Simulation summary

Compound & Space group & System & experiment & Functional & Remark & Result \\
\hline
AlGa$_2$InP$_3$As & Cm & - & - & LDA & - & ΔH$_f$ -0.36 eV atom⁻¹ \\
baddeleyite (zirconia) & - & Vac$_\text{O}^{0}$ defect (4-fold site), O-rich limit, 24-atom supercell & - & LDA & doubtful: it includes the strain energy of another functional's geometry & formation energy E$_f$ 6.70 eV \\
zinc oxide & - & - & volume 11.90 Å³/atom (293 K, diffraction) & Tersoff (force field) & - & cell volume per atom 11.8 Å3/atom \\
HfScSi & P6$_3$/mmc & - & - & PBEsol & - & electronic DOS in a window of about ±0.2 eV centered on the Fermi energy 0.972 states/eV per atom \\
BaAg2Se2 & I4/mmm & neutral Ag interstitial, 25-atom cell, from the pure elements & - & PBE & - & formation energy E$_f$ 1.95 eV \\
NbTi$_2$N$_3$ & Pmmm & - & - & PBEsol & - & electronic DOS in a window of about ±0.4 eV centered on the Fermi energy 0.426 states/eV per atom \\
AlGa$_3$P$_3$As & R3m & Vac$_\text{P}^{0}$ defect (site 2 of 3), 32-atom supercell & - & PBE & - & average displacement of first-nearest-neighbor atoms away from the defect site -0.104 Å; displacement d$_{max}$ of the most displaced host atom 0.279 Å \\
Ti$_6$Hf$_2$CN$_7$ & I4/mmm & Pb$_\text{Ti}$ defect (next to 1 C and 5 N), on 1 of 12 sublattice sites & - & PET-OMAD-S (machine-learned potential) & - & ΔE$_{sub}$ 8.25 eV \\